DFT results

We ran HSE on rhombohedral TiMg2Y3S8 [R-3m, No. 166] and found that its calculated least direct gap is 2.36 eV.
We ran r²SCAN on orthorhombic Ag2RaSiS4 [I222, No. 23] and found that its calculated least direct gap is 1.85 eV and its calculated band gap with spin-orbit coupling is 1.44 eV.
When monoclinic ScY2Cs3S6 [C2/m, No. 12] is calculated with r²SCAN+rVV10, the calculated least direct gap is 2.61 eV.
We ran HSE on LiVOsSi [F-43m] and found that its calculated least direct gap is 1.54 eV, its calculated band gap with spin-orbit coupling is 0.71 eV and its calculated least direct gap with spin-orbit coupling is 1.33 eV.
When monoclinic CoRb2Br2F2 [C2/m, No. 12] is calculated with r²SCAN+U+rVV10, the calculated least direct gap is 3.56 eV.
When CaH2Cl6 [C2/c] is calculated with HSE, the calculated least direct gap is 4.68 eV and the calculated band gap with spin-orbit coupling is 4.65 eV.
We ran HSE on hexagonal CmHPo [P-6m2, No. 187] and found that its calculated least direct gap is 2.29 eV and its calculated band gap with spin-orbit coupling is 1.43 eV.
We ran HSE on CaO [Cmcm] and found that its calculated least direct gap is 4.91 eV and its calculated band gap with spin-orbit coupling is 4.91 eV. Experiment gives CaO (Fm-3m) a band gap of 6.9 eV (direct, from optical data). Experiment gives CaO (NaCl type, Fm-3m) a smallest direct gap of 6.88 eV (single crystal, 2 K, direct gap at X point).
We ran HSE on LiC2O2 [C2/m] and found that its calculated least direct gap is 4.05 eV and its calculated band gap with spin-orbit coupling is 3.70 eV.
When rhombohedral Tc2SrO8 [R-3, No. 148] is calculated with HSE, the calculated least direct gap is 4.69 eV and the calculated band gap with spin-orbit coupling is 4.65 eV.
We ran HSE on monoclinic CuLi2O2 [C2/m, No. 12] and found that its calculated least direct gap is 3.84 eV.
We ran GW (G₀W₀@r²SCAN) on monoclinic NbNaS6 [Cc, No. 9] and found that its calculated least direct gap is 2.89 eV, its quasiparticle weight at valence top is 0.75, its quasiparticle weight at conduction bottom is 0.75, its calculated band gap with spin-orbit coupling is 2.82 eV and its calculated least direct gap with spin-orbit coupling is 2.88 eV.
We ran HSE on pyrite-type ZnSe2 and found that its calculated least direct gap is 2.00 eV and its calculated band gap with spin-orbit coupling is 1.65 eV.
We ran HSE on rhombohedral UPm6S12 [R-3, No. 148] (remark: 4f levels left out) and found that its calculated least direct gap is 2.04 eV, its calculated band gap with spin-orbit coupling is 1.84 eV and its calculated least direct gap with spin-orbit coupling is 1.86 eV.
When monoclinic TiP2O7 [C2/c, No. 15] is calculated with HSE, the calculated least direct gap is 4.63 eV and the calculated band gap with spin-orbit coupling is 4.59 eV.
We ran HSE on orthorhombic CaCs2Cl3F [Immm, No. 71] and found that its calculated least direct gap is 6.80 eV and its calculated band gap with spin-orbit coupling is 6.77 eV.
We ran GW (G₀W₀@r²SCAN) on tetragonal Nb2Bi2BaO9 [I4/mmm, No. 139] and found that its calculated least direct gap is 3.31 eV, its quasiparticle weight at valence top is 0.74, its quasiparticle weight at conduction bottom is 0.79, its calculated band gap with spin-orbit coupling is 2.91 eV and its calculated least direct gap with spin-orbit coupling is 3.26 eV. Experimentally, it has a band gap of 3.2 eV (powder, UV-visible absorption).
We ran r²SCAN+rVV10 on monoclinic In2Cs8O7 [P21/c, No. 14] and found that its calculated least direct gap is 2.57 eV.
When monoclinic RbSeO2Cl [P21/m, No. 11] is calculated with HSE, the calculated least direct gap is 3.09 eV and the calculated band gap with spin-orbit coupling is 3.09 eV.
We ran r²SCAN+rVV10 on orthorhombic GeTe [Pmmn, No. 59] and found that its calculated least direct gap is 0.25 eV and its calculated band gap with spin-orbit coupling is 0.20 eV. Experimentally, GeTe (amorphous) has an optical gap of 0.7 eV (amorphous).
When monoclinic VLi4I6F [Cm, No. 8] is calculated with HSE, the calculated least direct gap is 1.94 eV and the calculated band gap with spin-orbit coupling is 1.73 eV.
When orthorhombic Na2GeO3 [Cmc21, No. 36] is calculated with GW (G₀W₀@r²SCAN), the calculated least direct gap is 6.58 eV, the quasiparticle weight at valence top is 0.78, the quasiparticle weight at conduction bottom is 0.86, the calculated band gap with spin-orbit coupling is 6.33 eV and the calculated least direct gap with spin-orbit coupling is 6.58 eV.
We ran HSE on orthorhombic TiNa3F8 [Cmcm, No. 63] and found that its calculated least direct gap is 4.38 eV.
When Ca6HfS8 [Fm-3m] is calculated with HSE, the calculated least direct gap is 3.29 eV, the calculated band gap with spin-orbit coupling is 3.21 eV and the calculated least direct gap with spin-orbit coupling is 3.21 eV.